DFT results

compound; space group; functional; remark; result; experimental value
Ti4Au4Al3Tl; P-43m; PBEsol; doubtful; "mean clamped-ion dielectric constant 26.29; directionally averaged long-wavelength refractive index 5.127"; -
Na2CdBr2Cl2; Cmmm; PBEsol; -; "mean clamped-ion dielectric constant 3.106; directionally averaged long-wavelength refractive index 1.762"; -
Ca3Sn2PbHg3O6Cl6; Cm; PBEsol; -; "mean clamped-ion dielectric constant 4.824; directionally averaged long-wavelength refractive index 2.196"; -
lutetium trifluoride; Pm-3m; PBEsol; -; "mean clamped-ion dielectric constant 2.031; directionally averaged long-wavelength refractive index 1.425; birefringence Δn (ne − no) 0.000"; LuF3 (Pnma): electronic permittivity 2.529 (along a, 295 K, polarized infrared reflectance), refractive index 1.525 (at 589 nm, only one index listed)
CaGaBSnO6; R3; r²SCAN+D3(BJ)-ATM; -; "mean clamped-ion dielectric constant 3.375; directionally averaged long-wavelength refractive index 1.837; birefringence Δn (ne − no) -0.139"; -
Mg2Al3GaO8; R-3m; SG4; -; "mean clamped-ion dielectric constant 3.246; directionally averaged long-wavelength refractive index 1.802; birefringence Δn (ne − no) 0.035"; -
In2Ga4P5As; P3m1; EV93; doubtful; "mean clamped-ion dielectric constant 9.749; directionally averaged long-wavelength refractive index 3.122"; -
LiGeBiTe3; P3m1; LDA; doubtful; "mean clamped-ion dielectric constant 23.75; directionally averaged long-wavelength refractive index 4.873"; -